Computed values

Crystal, Symmetry, experiment, Theory, Volume [Å³/atom]
NaYS₂, R-3m, "volume 22.49 Å³/atom (302 K, diffraction)", PET-OMAD-S (machine-learned potential), 22
BaPbMoWO₈, I-4, -, BLYP, 17